DFT results

DFT-PBEsol run on KLaTa2O6 (space group P4/mmm) finished: density of states within about 0.2 eV of the Fermi level = 0.269 states/eV per atom
DFT (r2SCAN) run on Zn7S6Se (space group Imm2), -0.5% biaxial strain in the (001) plane finished: lattice constant a = 3.817 Å, lattice constant b = 26.75 Å, lattice constant c = 5.455 Å, density = 4.347 g/cm³, mean distance to the nearest neighbour = 2.336 Å, shortest distance from Zn to its first shell of neighbours = 2.325 Å
PET-OMat-S (machine-learned potential) run on CdZnS2 (space group P3m1), -3% biaxial strain in the (0001) plane finished: volume = 22.2 Å³/atom
DFT-PBE run on rock-salt indium mononitride (space group Fm-3m) finished: bulk modulus = 156 GPa; vs experiment: bulk modulus = 170 GPa